Computed values

β-copper gallium oxide
functional: PET-OMAD-S (machine-learned potential)
volume: 11.7 Å³/atom
lab value: volume = 11.90 Å³/atom (293 K, diffraction)

W<sub>4</sub>S<sub>7</sub>Se in #156, +2.4% isotropic strain within the (0001) plane
functional: PBE+D3(BJ)
volume: 18.4 Å³/atom

Ru5Pt3Ag2 in Cmmm, -1.5% uniaxial strain along [100]
functional: CHGNet 0.3.0 (machine-learned potential)
volume: 15.3 Å³/atom

BiMg<sub>3</sub> in #221
functional: PBEsol
volume: 23.7 Å³/atom

PtMnMg<sub>4</sub> in #21
functional: PBE
volume: 19.5 Å³/atom

PZT 50/50 in #25, -3% strain applied along the [010] axis
functional: PBEsol
volume: 13.6 Å³/atom

Ga<sub>4</sub>PBi<sub>2</sub>Sb in #121
functional: PBE
volume: 29.0 Å³/atom

Al<sub>2</sub>AsSb in #115
functional: PBEsol
volume: 26.3 Å³/atom

Zn<sub>5</sub>FeO<sub>6</sub> in #8
functional: r2SCAN
volume: 11.9 Å³/atom

Sr<sub>2</sub>BaGe<sub>3</sub>O<sub>9</sub> in #123, +4.5% isotropic strain within the (110) plane
functional: PBEsol
volume: 12.2 Å³/atom

silver selenide in #14
functional: PBEsol
volume: 20.1 Å³/atom
lab value: Ag2Se (P212121): volume = 19.86 Å³/atom (290 K, diffraction)

MgZnO2 in Ama2
functional: PBE
volume: 12.8 Å³/atom

TlCuO<sub>2</sub> in #194, under 12 GPa
functional: SevenNet-0 (machine-learned potential)
volume: 14.2 Å³/atom

CsSb2Se4 in P-1, +1% biaxial strain in the (001) plane
functional: PBE+D3(BJ)
volume: 30.8 Å³/atom

Nb<sub>2</sub>ScKO<sub>6</sub> in #121
functional: SevenNet-0 (machine-learned potential)
volume: 12.4 Å³/atom

NbLaSr<sub>2</sub>O<sub>6</sub> in #123
functional: PBEsol
volume: 15.8 Å³/atom

GeSi5N8 in Pm
functional: PET-MAD-S 1.6 (machine-learned potential)
volume: 10.7 Å³/atom

SbBr3 in C2/m, -2.4% uniaxial strain along [100]
functional: PBEsol+D3(BJ)
volume: 30.9 Å³/atom
lab value: unstrained SbBr3 (P212121): volume = 34.39 Å³/atom (diffraction)

high-temperature cubic barium sulfate
functional: MACE-MPA-0 (machine-learned potential)
volume: 16.8 Å³/atom
lab value: BaSO4 (Pnma): volume = 14.46 Å³/atom (diffraction)

GdAlO3 in P3m1
functional: SevenNet-0+D3(BJ) (machine-learned potential)
volume: 11.9 Å³/atom
lab value: GdAlO3 (Pnma): volume = 10.38 Å³/atom (295 K, diffraction)

Hg<sub>2</sub>TeS in #166
functional: PBEsol
volume: 23.8 Å³/atom

AlCuAg in #107, under 16 GPa
functional: PBEsol+D3(BJ)
volume: 12.4 Å³/atom

Ni4GeSi3 in R3
functional: PBE
volume: 12.0 Å³/atom

Ni<sub>2</sub>HfCaC<sub>2</sub> in #115, -3% isotropic strain within the (001) plane
functional: PET-OMat-S (machine-learned potential)
volume: 14.0 Å³/atom

Ni<sub>4</sub>GeSn in #187, under 7.5 GPa
functional: PBEsol
volume: 12.0 Å³/atom

2H-copper indium oxide, +3.6% isotropic strain within the (0001) plane
functional: PET-OMAD-S+D3(BJ) (machine-learned potential)
volume: 14.0 Å³/atom
lab value: unstrained CuInO2 (R-3m): volume = 13.60 Å³/atom (diffraction)

glaserite-type NaK<sub>3</sub>Se<sub>2</sub>O<sub>8</sub>, -3% strain applied along the [1-100] axis
functional: r2SCAN
volume: 15.5 Å³/atom
lab value: unstrained NaK3Se2O8 (P-3m1): volume = 16.29 Å³/atom (diffraction)

TaW in R-3m
functional: MACE-MPA-0 (machine-learned potential)
volume: 17.0 Å³/atom

Ni<sub>3</sub>Co<sub>2</sub>Si<sub>10</sub> in #12
functional: PET-OMat-S (machine-learned potential)
volume: 13.0 Å³/atom

PtTi<sub>6</sub>ZrSi<sub>8</sub> in #6, under 7.5 GPa
functional: PET-OMAD-S (machine-learned potential)
volume: 14.2 Å³/atom

NiCo<sub>3</sub>Si<sub>8</sub> in #12, -0.5% isotropic strain within the (001) plane
functional: GFN1-xTB (tight binding)
volume: 13.8 Å³/atom

TaBiPb<sub>2</sub>O<sub>6</sub> in #225
functional: PET-MAD-S 1.6 (machine-learned potential)
volume: 15.4 Å³/atom